DFT results

DFT-r2SCAN run on gamma-TiAl in P4/mmm, +0.5% uniaxial strain along [001] finished: volume = 16.1 A^3/atom
MACE-MPA-0 (machine-learned potential) run on Ag₂Se₃ in Fdd2 finished: bulk elastic modulus = 27 GPa
vdW-DF-cx run on 3R-MoSe₂ in R3m, under uniaxial strain of -2% in the [0001] direction finished: calculated E_g (direct) = 1.562 eV [measured: unstrained MoSe2 (P63/mmc): smallest direct gap = 1.47 eV (single crystal, optical absorption)]
DFT-HSE06 run on TiTa₃ in Fm3̄m finished: calculated band gap = 0.00 eV
DFT-PBEsol run on U₂NiZnSn₂ in P6̄m2, +3% (0001) biaxial strain finished: a = 4.970 angstrom, lattice constant c = 5.542 angstrom, mass density = 11.73 g/cm³, average nearest-neighbor distance = 2.769 angstrom, distance from zinc to the closest atom in its first coordination shell = 2.771 angstrom, maximum distance from Zn to its first-shell neighbors = 3.185 angstrom
DFT (LDA) run on AuCu₇ in Fm3̄m finished: E_form = 0.01 eV atom⁻¹
r2SCAN-L run on BaSc₂B₂O₇ in Cmcm finished: harmonic mean of the directional hole effective masses = 2.495 m₀
DFT-PBEsol run on LaMnOTe₂ in C2/m finished: total magnetic moment per atom = 0.80 μ_B/atom
TM run on BaSrInVO₆ in F4̄3m finished: E_form = -2.58 eV atom⁻¹
DFT-PBEsol run on Y6WO12 in R-3 (remark: doubtful) finished: conduction-band effective mass = 5.25 m₀
DFT-PBEsol run on Cu₂CdO₄ in I4₁/a (remark: doubtful: the gap is so narrow that the bands may be inverted) finished: conduction-band effective mass = 1.30 m₀
DFT-PBEsol run on UPdAs₂ in P4/nmm finished: volume = 18.1 A^3/atom
DFT-PBEsol run on W₂MoCo₃ in Pmm2, -1.2% (010) biaxial strain finished: volume = 12.7 A^3/atom
HISS run on Y₂PtZn in P4/mmm finished: softest optical mode frequency at q = 0 (negative if unstable) = 81.87 cm⁻¹
MS-PBEl run on CsKIn₂O₂ in Cm finished: conduction-band effective mass = 0.51 m₀
WC run on MnNiSi₄ in P4/mmm finished: average DOS within approximately ±0.2 eV of the Fermi level = 0.457 states/eV per atom
DFT-r2SCAN run on Ti4MoGeSi2 in Imm2, -1.2% biaxial strain in the (001) plane finished: a = 3.636 angstrom, lattice constant b = 4.209 angstrom, lattice constant c = 15.57 angstrom, mass density = 5.801 g/cm³, average nearest-neighbor distance = 2.657 angstrom, distance from silicon to the closest atom in its first coordination shell = 2.658 angstrom
rev-vdW-DF2 run on β-V₂O₅ in P2₁/m, under uniaxial strain of +3% in the [010] direction (remark: doubtful: the result may have an error that comes from the set-up or the analysis) finished: conduction-band effective mass = 1.13 m₀
DFT-r2SCAN run on TiTe₂ in Pa3̄ finished: average DOS within approximately ±0.4 eV of the Fermi level = 0.518 states/eV per atom, spin polarisation in the vicinity of the Fermi level = 33.74 %, largest on-site spin moment = 1.196 μB
rev-vdW-DF2 run on C3H6Cl6Si3 in P-1, at 1 GPa finished: calculated E_g (direct) = 5.301 eV
r2SCAN+D3(BJ) run on SrLi₄P₂ in Cmmm finished: E_form = -0.73 eV atom⁻¹
GLLB-SC run on beta-Zn2V2O7 in C2/m, +3.6% shear strain between [010] and [100] (remark: doubtful: the cells may differ in a second way, such as a distortion that only some of them made, so their differences needn't come from the stated change) finished: conduction-band effective mass = 2.32 m₀
DFT-HSE06 run on SnBe₃S₃Se in Pmm2 finished: calculated band gap = 0.73 eV
mBEEF run on MgSnZn₂O₄ in Imm2 finished: calculated band gap = 2.24 eV
DFT-PBEsol run on Ba₂LuWO₆ in P4/mmm, under uniaxial strain of -2% in the [100] direction finished: average DOS within approximately ±0.2 eV of the Fermi level = 0.278 states/eV per atom, E_strain = 5.701 meV/atom, σ_uniaxial (tensile > 0) = -6.253 GPa
vdW-DF run on L12 NbRu₃, under uniaxial strain of -2.4% in the [110] direction finished: average DOS within approximately ±0.2 eV of the Fermi level = 1.135 states/eV per atom, Fermi velocity averaged over the Fermi surface = 4.724 10⁵ m/s
DFT-HSE06 run on Re₃Pt₁₂Cu in P4/mmm finished: volume = 14.8 A^3/atom
DFT-PBEsol run on Ti5VSn2O2 in Amm2, at 6 GPa finished: average DOS within approximately ±0.2 eV of the Fermi level = 0.676 states/eV per atom
PET-OMat-S (machine-learned potential) run on MgZnHg₂SeTe₃ in Amm2 finished: volume = 32.5 A^3/atom
PBEsol+D3(BJ) run on CaNa2Se2 in P-3m1 finished: harmonic mean of the directional hole effective masses = 1.064 m₀
Stillinger-Weber (force field) run on Cd₃STe₂ in Imm2 finished: bulk elastic modulus = 47 GPa
WC run on Y₂CuAgO₄ in P6̄m2 finished: calculated band gap = 2.18 eV